{"compound": "tetragonal Zr₂SiGeO₈", "space_group": "I4̄m2", "system": "-1% biaxial strain parallel to (110)", "method": "r2SCAN", "lattice parameter along the a axis [Å]": 6.681, "cell length c [Å]": 6.067, "mass per unit volume [g/cm3]": 5.044, "average nearest-neighbor distance ⟨dNN⟩ [Å]": 1.754, "minimum distance from Zr to its nearest neighbors [Å]": 2.105, "maximum distance from Zr to its first-shell neighbors [Å]": 2.308}
{"compound": "cubic lead diselenide", "space_group": "Pa3̄", "system": "-1.2% biaxial strain parallel to (111)", "method": "HSE06", "lattice parameter along the a axis [Å]": 7.222, "mass per unit volume [g/cm3]": 6.443, "average nearest-neighbor distance ⟨dNN⟩ [Å]": 2.595, "minimum distance from Se to its nearest neighbors [Å]": 2.353, "maximum distance from Se to its first-shell neighbors [Å]": 2.356, "strain component in the direction normal to (111) [%]": 1.708}
{"compound": "rhombohedral Nb₂W₅", "space_group": "R3̄m", "system": "+0.5% biaxial strain parallel to (0001)", "method": "r2SCAN", "lattice parameter along the a axis [Å]": 4.548, "cell length c [Å]": 19.34, "mass per unit volume [g/cm3]": 15.89, "average nearest-neighbor distance ⟨dNN⟩ [Å]": 2.734, "minimum distance from Nb to its nearest neighbors [Å]": 2.780, "maximum distance from Nb to its first-shell neighbors [Å]": 2.809}
{"compound": "cubic MgY₃C", "space_group": "Pm3̄m", "method": "r2SCAN", "lattice parameter along the a axis [Å]": 4.993, "mass per unit volume [g/cm3]": 4.042, "average nearest-neighbor distance ⟨dNN⟩ [Å]": 2.703}
{"compound": "hexagonal MoRu₃", "space_group": "P6₃/mmc", "method": "PBEsol", "lattice parameter along the a axis [Å]": 5.433, "cell length c [Å]": 4.311, "mass per unit volume [g/cm3]": 12.03, "average nearest-neighbor distance ⟨dNN⟩ [Å]": 2.665}
{"compound": "trigonal Cs₃As₂Cl₉", "space_group": "P3̄m1", "method": "HSE06", "lattice parameter along the a axis [Å]": 7.571, "cell length c [Å]": 9.089, "mass per unit volume [g/cm3]": 3.193, "average nearest-neighbor distance ⟨dNN⟩ [Å]": 2.697}
{"compound": "TiMo₂AlC₂ MAX phase", "experimental value": "a = 2.997, c = 18.661 Å (powder XRD)", "method": "r2SCAN", "lattice parameter along the a axis [Å]": 2.988, "cell length c [Å]": 18.73, "mass per unit volume [g/cm3]": 6.666, "average nearest-neighbor distance ⟨dNN⟩ [Å]": 2.231}
{"compound": "monoclinic Ba₂BiTaO₆", "system": "+2% biaxial strain parallel to (100)", "method": "r2SCAN", "lattice parameter along the a axis [Å]": 10.47, "unit-cell edge length b [Å]": 6.166, "cell length c [Å]": 6.232, "mass per unit volume [g/cm3]": 7.794, "average nearest-neighbor distance ⟨dNN⟩ [Å]": 2.180, "minimum distance from Bi to its nearest neighbors [Å]": 2.313}
{"compound": "orthorhombic InSbSe₃", "space_group": "Cmc2₁", "experimental value": "InSbSe3 (α, orthorhombic): density = 6.11 g/cm³ (calculated from lattice parameters)", "method": "r²SCAN+D3(BJ)", "lattice parameter along the a axis [Å]": 3.951, "unit-cell edge length b [Å]": 19.79, "cell length c [Å]": 6.823, "mass per unit volume [g/cm3]": 5.894, "average nearest-neighbor distance ⟨dNN⟩ [Å]": 2.718, "minimum distance from Se to its nearest neighbors [Å]": 2.679}
{"compound": "rhombohedral Zn₂SSe", "space_group": "R3m", "method": "r2SCAN", "lattice parameter along the a axis [Å]": 3.907, "cell length c [Å]": 19.16, "mass per unit volume [g/cm3]": 4.757, "average nearest-neighbor distance ⟨dNN⟩ [Å]": 2.361, "minimum distance from S to its nearest neighbors [Å]": 2.328, "maximum distance from S to its first-shell neighbors [Å]": 2.367}
{"compound": "NaLi2MoF6", "space_group": "R-3", "system": "-1.5% uniaxial strain along [0001]", "method": "HSE06", "lattice parameter along the a axis [Å]": 5.345, "cell length c [Å]": 14.69, "mass per unit volume [g/cm3]": 3.383, "average nearest-neighbor distance ⟨dNN⟩ [Å]": 1.931, "minimum distance from F to its nearest neighbors [Å]": 1.872, "maximum distance from F to its first-shell neighbors [Å]": 2.417}
{"compound": "8H-silicon carbide", "system": "at 4 gigapascals", "experimental value": "SiC (6H, P63mc) at ambient pressure: density = 3.21 g/cm³ (calculated from cell, X-ray); SiC (8H, P63mc) at ambient pressure: a = 3.079, c = 20.147 Å", "method": "r2SCAN", "lattice parameter along the a axis [Å]": 3.062, "cell length c [Å]": 20.02, "mass per unit volume [g/cm3]": 3.277, "average nearest-neighbor distance ⟨dNN⟩ [Å]": 1.875, "minimum distance from Si to its nearest neighbors [Å]": 1.874, "maximum distance from Si to its first-shell neighbors [Å]": 1.882}
{"compound": "TiTaW4", "space_group": "Cmmm", "method": "r2SCAN", "lattice parameter along the a axis [Å]": 4.487, "unit-cell edge length b [Å]": 9.649, "cell length c [Å]": 4.492, "mass per unit volume [g/cm3]": 16.46, "average nearest-neighbor distance ⟨dNN⟩ [Å]": 2.727}
{"compound": "rhombohedral Sc₄Au₃In", "space_group": "R3̄m", "system": "-1% biaxial strain parallel to (101̄0)", "method": "r2SCAN", "lattice parameter along the a axis [Å]": 4.865, "cell length c [Å]": 23.52, "mass per unit volume [g/cm3]": 9.247, "average nearest-neighbor distance ⟨dNN⟩ [Å]": 2.870, "minimum distance from Sc to its nearest neighbors [Å]": 2.801, "maximum distance from Sc to its first-shell neighbors [Å]": 3.629}
{"compound": "BaFe2C2", "space_group": "I4/mmm", "system": "+3% biaxial strain in the (001) plane", "method": "r2SCAN", "lattice parameter along the a axis [Å]": 3.608, "cell length c [Å]": 11.02, "mass per unit volume [g/cm3]": 6.321, "average nearest-neighbor distance ⟨dNN⟩ [Å]": 2.200, "minimum distance from Fe to its nearest neighbors [Å]": 1.929, "maximum distance from Fe to its first-shell neighbors [Å]": 1.929}
{"compound": "ThCr2Si2-type LaNi₂As₂", "experimental value": "c = 9.93 Å (tetragonal ThCr2Si2-type, diffraction)", "method": "r2SCAN", "lattice parameter along the a axis [Å]": 4.114, "cell length c [Å]": 10.24, "mass per unit volume [g/cm3]": 7.784, "average nearest-neighbor distance ⟨dNN⟩ [Å]": 2.532, "minimum distance from Ni to its nearest neighbors [Å]": 2.357, "maximum distance from Ni to its first-shell neighbors [Å]": 2.357}
{"compound": "monoclinic barium calcium tungstate", "space_group": "C2/m", "method": "r2SCAN", "lattice parameter along the a axis [Å]": 10.28, "unit-cell edge length b [Å]": 5.933, "cell length c [Å]": 5.962, "mass per unit volume [g/cm3]": 6.655, "average nearest-neighbor distance ⟨dNN⟩ [Å]": 2.131, "cell angle beta (conventional cell) [°]": 125.3}
{"compound": "rhombohedral Pb₃CdSe₂Te₂", "space_group": "R3m", "method": "PBEsol", "lattice parameter along the a axis [Å]": 4.359, "cell length c [Å]": 42.51, "mass per unit volume [g/cm3]": 8.170, "average nearest-neighbor distance ⟨dNN⟩ [Å]": 3.024}
{"compound": "Zr3NiO", "space_group": "Cmcm", "system": "+2% biaxial strain in the (001) plane", "method": "r2SCAN", "lattice parameter along the a axis [Å]": 3.402, "unit-cell edge length b [Å]": 11.16, "cell length c [Å]": 8.666, "mass per unit volume [g/cm3]": 7.030, "average nearest-neighbor distance ⟨dNN⟩ [Å]": 2.381, "minimum distance from Ni to its nearest neighbors [Å]": 2.670}
{"compound": "orthorhombic TiRh₂", "space_group": "Cmmm", "system": "+1% biaxial strain parallel to (001)", "method": "r2SCAN", "lattice parameter along the a axis [Å]": 3.882, "unit-cell edge length b [Å]": 12.04, "cell length c [Å]": 3.688, "mass per unit volume [g/cm3]": 9.776, "average nearest-neighbor distance ⟨dNN⟩ [Å]": 2.642, "minimum distance from Rh to its nearest neighbors [Å]": 2.604}
{"compound": "orthorhombic WRh₂", "space_group": "Cmcm", "method": "r2SCAN", "lattice parameter along the a axis [Å]": 2.754, "unit-cell edge length b [Å]": 14.19, "cell length c [Å]": 4.379, "mass per unit volume [g/cm3]": 15.12, "average nearest-neighbor distance ⟨dNN⟩ [Å]": 2.693}
{"compound": "trigonal Hf₂Zr₃N₄", "space_group": "P3̄m1", "method": "r2SCAN", "lattice parameter along the a axis [Å]": 3.229, "cell length c [Å]": 13.19, "mass per unit volume [g/cm3]": 9.572, "average nearest-neighbor distance ⟨dNN⟩ [Å]": 2.271}
{"compound": "Y2SbSe", "space_group": "C2/m", "method": "r2SCAN", "lattice parameter along the a axis [Å]": 7.352, "unit-cell edge length b [Å]": 4.247, "cell length c [Å]": 7.312, "mass per unit volume [g/cm3]": 5.845, "average nearest-neighbor distance ⟨dNN⟩ [Å]": 2.976, "average nearest-neighbor distance around Y (CN = 6) [Å]": 2.996}
{"compound": "tetragonal barium tungstate", "system": "I41/a starting geometry", "experimental value": "a = 5.615, c = 12.733 Å (powder, diffraction), density = 6.4 g/cm³ (tetragonal)", "method": "r2SCAN", "lattice parameter along the a axis [Å]": 5.653, "cell length c [Å]": 12.66, "mass per unit volume [g/cm3]": 6.323, "average nearest-neighbor distance ⟨dNN⟩ [Å]": 1.952, "smallest separation between any tungsten atom and another atom [Å]": 1.794}